cubic B6 Ca1 (space group Pm-3m, #221) by DFT (PBEsol) → calculated bandgap 0.00 eV; vs measured: band gap 1.15 eV (cubic hexaboride, single crystal, ARPES combined with RIXS and x-ray absorption)
Sc2InS (space group R-3m) by PET-MAD-S 1.6 (machine-learned potential) → Voigt–Reuss–Hill shear modulus 46.56 GPa, VRH Young's modulus 115.3 GPa, c11 127.7 GPa, c12 30.98 GPa, c13 53.20 GPa, c33 132.5 GPa
hexagonal Dy3 Ge1 Si2 Zn3 (space group P-62m, #189) by MACE-MPA-0 (machine-learned potential) → cell volume per atom 19.5 Å³/atom
ZnLa2MnO6 (space group R-3) by DFT (PBEsol) → maximum local spin moment 2.670 μB, MCA energy (positive for easy-axis anisotropy) 0.008 meV/atom, E_MCA/V (easy axis positive) 0.112 MJ/m³, local orbital moment on the most magnetic species -0.022 μB
WCo4Rh4 (space group Cm) by HSE12 → magnetization M 1.05 μB per atom
Cs2K2HgSb2 (space group R-3m) by hybrid DFT (HSE06) → formation energy from the elements -0.51 eV atom⁻¹
tetragonal ordered Hf0.5Ti0.5O2 (space group P-42_1m, #113) by DFT (PBEsol) (remark: doubtful) → ε_s 136.7; vs measured: Hf0.5Ti0.5O2 (phase not stated): static permittivity 34.6 (ceramic, furnace-cooled (low) form)
orthorhombic Al1 Li1 O2 (space group Aem2, #39) by SOGGA11-X → calculated bandgap 7.50 eV